First-principles data

Pt10PbGe in Pmmm (on the lattice of Pt10SnPb) was studied in PBEsol, where its bulk modulus K equals 208 GPa.
Within PBEsol, ordered PbSe₀.₅S₀.₅ in P4/mmm ((001) biaxial strain, ε = +0.75%) (remark: doubtful: the gap is so narrow that the bands may be crossed or inverted) is found to have a theoretical band gap of 0.13 eV. Experiment gives unstrained PbSe0.5S0.5 (alloy, Fm-3m) a band gap of 0.33 eV (300 K).
Within r2SCAN-L, Au₆Co in R3̄m is found to have a magnetic moment per atom of 0.27 μ_B/atom.
Within B3LYP, Zn₂Hg₄S₃Te₃ in P3m1 (at 3 GPa) is found to have a theoretical minimum direct band gap of 0.608 eV.